First-principles data

Mg2Zn3O5 (Imm2), +0.5% biaxial strain in the (001) plane by rigid-ion Morse (force field) => average volume per atom 11.9 Å³/atom
rock-salt CdS by TPSS (remark: without LO-TO splitting) => highest phonon wavenumber at q = 0 (without LO–TO splitting) 139 cm-1 [experiment: CdS (F-43m): highest zone-centre phonon 246 cm⁻¹ (film, 4.1 nm, 100 K, in situ resonant Raman)]
AgBiPCl, sheet, -1% in-plane biaxial strain by HSEsol => computed lowest direct bandgap 1.526 eV
monoclinic GaAl₂BN₄ (Pm, no. 6) by PBE => average volume per atom 9.7 Å³/atom
monoclinic MgCd₂MnS₄ (Pm, no. 6) by PBEsol => unit-cell parameter a 6.556 Å, length of lattice vector b 4.055 Å, cell parameter along the c axis 6.990 Å, calculated density 3.863 g/cm3, mean NN distance 2.433 Å, lattice parameter β (conventional cell) 90.07 °
monoclinic Rb₂NaAgTi₂O₆ (C2, no. 5), [001], [010] shear strain component = +6.75% by r²SCAN+rVV10 (remark: doubtful) => directionally averaged hole effective mass (harmonic mean) 4.968 m_0
ScB7N8 (Cm), +3% uniaxial strain along [010] by SevenNet-0+D3(BJ) (machine-learned potential) => average volume per atom 9.4 Å³/atom
trigonal InAl₂As₃ (P3m1, no. 156) by PET-OMat-S (machine-learned potential) => elastic stiffness constant C44 29.58 GPa, Hill-averaged Poisson ratio 0.263, HV (empirical estimate) 5.048 GPa, aggregate compressional wave velocity VP 4.929 km/s, speed of sound (shear waves, polycrystal) 2.795 km/s, θD from elastic constants 314.6 K
Hf₂ZrS₆, sheet, -0.75% in-plane biaxial strain by PBE => directionally averaged hole effective mass (harmonic mean) 0.254 m_0
rhombohedral Li₈HfO₆ (R-3, no. 148) by PBEsol (remark: doubtful) => CBM effective mass 1.49 m_0
trigonal TaNbMoP₃ (P3m1, no. 156) by PBEsol => bulk resistivity × MFP, c direction 22.12 10⁻¹⁶ Ω m²
tetragonal BaAl₂HfO₆ (P4/mmm, no. 123) by PET-OMat-S (machine-learned potential) => Hill-averaged shear modulus GH 114.5 GPa, Young's modulus (Voigt–Reuss–Hill average) 285.4 GPa, elastic stiffness constant C11 301.9 GPa, elastic stiffness constant C12 166.8 GPa, elastic stiffness constant C13 108.5 GPa, elastic stiffness constant C33 318.4 GPa
SnGePbSiO8 (Imm2) by PBE => CBM effective mass 0.15 m_0
monoclinic Sc₃AlN₄ (Pm, no. 6), -3% (010) biaxial strain by revPBE (remark: doubtful: it includes the strain energy of another functional's geometry) => energy difference ΔE with respect to the unstrained lattice 15.54 meV atom⁻¹
trigonal ScIn₂BN₄ (P3m1, no. 156) by PBEsol => average volume per atom 12.9 Å³/atom
rhombohedral Ti₈C₅ (R-3m, no. 166), +1% (0001) biaxial strain by PET-OMAD-S (machine-learned potential) => energy difference ΔE with respect to the unstrained lattice 2.431 meV atom⁻¹, ⟨σ∥⟩ (tension positive) 3.205 GPa
tetragonal Sr₄As₂O (I4/mmm, no. 139) by mBJ => computed bandgap 1.86 eV
rhombohedral Hf₂CSi (R-3m, no. 166) by PET-OMAD-S (machine-learned potential) => average volume per atom 15.3 Å³/atom
tetragonal Sn₂CS₂ (I4/mmm, no. 139) by r²SCAN+D3(BJ) => computed bandgap 0.00 eV
monoclinic WS₃ (P2₁/c, no. 14) by PBEsol => directionally averaged hole effective mass (harmonic mean) 1.578 m_0
monoclinic MgHgAs₂O₇ (C2, no. 5) by mBJ => CBM effective mass 0.43 m_0
cubic V₂ReRu (Fm-3m, no. 225) by MS2 (remark: doubtful) => average band velocity magnitude at EF 3.126 10⁵ m/s
rhombohedral HfSi₃C₂Ge₂ (R3m, no. 160) by PBEsol => calculated density 6.074 g/cm3, mean NN distance 2.138 Å, unit-cell parameter a 3.063 Å, cell parameter along the c axis 43.60 Å, Hf-site bond distance averaged over the first neighbor shell 2.169 Å
hexagonal W₂Se₃Te (P-6m2, no. 187), ordered, space group P3m1, 15% unlike pairs by PET-MAD-S 1.6+D3(BJ) (machine-learned potential) => average volume per atom 21.8 Å³/atom